Formula, Symmetry, Case, measured, Theory, Remark, Result
Ag2GaBO4, I-4, "Cd_Ga, on 1 of 5 sublattice sites", -, r2SCAN meta-GGA, -, lattice constant a 4.878 Å; lattice constant c 7.701 Å; mean distance from the doped site to its 4 nearest neighbours 2.153 Å; change in volume per atom 1.904 %
Pt8Al, -, "(100) film, about 8 Å thick ({110} on the underlying cubic axes)", -, v2-sregTM, -, work function 5.2 eV
CaAu2, Imma, "neutral H_i, supercell of 24 atoms, under calcium-rich conditions", -, HSE06 hybrid DFT, doubtful: it includes the strain energy of another functional's geometry, formation energy 0.4 eV
Sc2Te3, R-3, "(11-20) face, 7.0 Å slab", -, HSE06 hybrid DFT, -, ionization potential 6.1 eV
Ir2CuZn5, I4/mmm, -, -, r2SCAN meta-GGA, -, lattice constant a 5.341 Å; lattice constant c 7.456 Å
La2Ta2O5Se2, I4/mmm, "(101) face, 12.0 Å slab", -, DFT (PBEsol), -, calculated band gap 0.0 eV
CuSiO3, Pmma, "Fe_Cu, on 1 of 8 sublattice sites", "undoped CuSiO3 (dehydrated dioptase, R-3): band gap = 3.52 eV (powder, 300 K, UV-VIS reflectance)", r2SCANh, not the ground state; doubtful, calculated widest gap near the Fermi level 1.126 eV
V2WFe, Fm-3m, "(110) surface, 10.4 Å film", -, DFT (PBEsol), -, magnetic moment 0.1 μB/atom
Rh2NiZn3, P-3m1, -, -, DFT (PBEsol), without LO-TO splitting, highest zone-center phonon 255 cm-1
Zr2TiS4Se2, Cm, "neutral S vacancy (site 4 of 4), 36-atom cell", -, HSE06+D3(BJ), doubtful, calculated widest gap near the Fermi level 0.590 eV
Ti2FeIr, P4/mmm, -, -, optB88-vdW, -, density of states within about 0.4 eV of the Fermi level 0.808 states/eV per atom; spin polarisation near the Fermi level 30.96 %; largest spin moment on one atom 0.906 μB
rhombohedral Sb, R-3m, "Nb substituting for Sb, 1 in 54", -, r2SCAN meta-GGA, -, density of states within about 0.4 eV of the Fermi level 0.260 states/eV per atom